Fe3Co4Ge [P4/mmm] was studied in PET-OMat-S (machine-learned potential), where its volume per atom equals 12 Å3/atom.
Al2Ga5P4Sb3 [R3m, no. 160] was studied in DFT (PBEsol), where its volume per atom equals 24 Å3/atom.
CO2 phase I (pressure: 2 GPa) was studied in HSE06+D3, where its volume per atom equals 13 Å3/atom. As measured, CO2 (Pa-3) at ambient pressure has a volume of 14.82 Å³/atom (150 K, diffraction).
Within PET-OMAD-S (machine-learned potential), ordered AlAs0.8Sb0.2 [R-3m, no. 166] is found to have a volume per atom of 19 Å3/atom.
Cr2MgSrO8 [I-4m2, no. 119] was studied in CAM-B3LYP+SOC, where its volume per atom equals 14 Å3/atom.
Within r2SCAN meta-GGA, NiLiNa2H6 [Fm-3m, no. 225] is found to have a volume per atom of 9 Å3/atom.
Pt3V [P6_3/mmc, no. 194] was studied in MEAM (force field), where its volume per atom equals 14 Å3/atom. When Pt3V (Pm-3m) is measured, the volume is 14.59 Å³/atom (diffraction).
β-acetonitrile (C2H3N) (pressure: 4 GPa) was studied in HSE06+D3, where its volume per atom equals 8 Å3/atom. When C2H3N (Cmc21) at ambient pressure is measured, the volume is 10.74 Å³/atom (206 K, diffraction).
Within OFR2, TiNi4Au [F-43m] (at 5 GPa) is found to have a volume per atom of 12 Å3/atom.
C14H8N2 [P2_1, no. 4] was studied in r²SCAN+D3(BJ) (remark: doubtful: two programs disagree under rVV10), where its volume per atom equals 10 Å3/atom. Experimentally, it has a volume of 10.79 Å³/atom (173 K, diffraction).
Within DFT (PBEsol), In2NbVO8 [P2] is found to have a volume per atom of 11 Å3/atom.
Within rev-vdW-DF2, MnFeSe2 [P-4m2] is found to have a volume per atom of 18 Å3/atom.
Within DFT (PBEsol), Cu4In2Al2S6TeSe [P1] is found to have a volume per atom of 21 Å3/atom.
Within MACE-MPA-0 (machine-learned potential), pyrochlore Sn2Bi2O7 is found to have a volume per atom of 14 Å3/atom.
Within r2SCAN meta-GGA, ZrNa2SeO6 [R-3, no. 148] is found to have a volume per atom of 11 Å3/atom.
Within r2SCAN meta-GGA, Cd2BaK2Te4 [C2/m, no. 12] is found to have a volume per atom of 40 Å3/atom.
In2Ni3 [P-3m1, no. 164] was studied in MS0, where its volume per atom equals 15 Å3/atom.
Fe4PbAs10O22 [P-1, no. 2] was studied in r²SCAN+rVV10 (remark: not the ground state), where its volume per atom equals 15 Å3/atom. Experiment gives it a volume of 15.02 Å³/atom (diffraction).
Within r2SCAN meta-GGA, Ga7P4Sb3 [R3m] (-1.5% biaxial strain in the (11-20) plane) is found to have a volume per atom of 23 Å3/atom.
ordered Sc0.2In0.6Al0.2N [R3m, no. 160] was studied in HISS, where its volume per atom equals 14 Å3/atom.
TeSeO4 [Pmm2, no. 25] was studied in rev-vdW-DF2, where its volume per atom equals 16 Å3/atom. Measurements on TeSeO4 (P1) find a volume of 15.14 Å³/atom (diffraction).
Within r²SCAN+D3(BJ), C4H8N10O8 [P-1, no. 2] is found to have a volume per atom of 9 Å3/atom. In the lab, C4H8N10O8 (P-1) shows a volume of 9.79 Å³/atom (296 K, diffraction).
ordered Cd0.25Hg0.75Te [I-42m, no. 121] was studied in SevenNet-0 (machine-learned potential), where its volume per atom equals 37 Å3/atom.
KScTe4 [P4/nbm] was studied in PET-OMat-S (machine-learned potential), where its volume per atom equals 33 Å3/atom.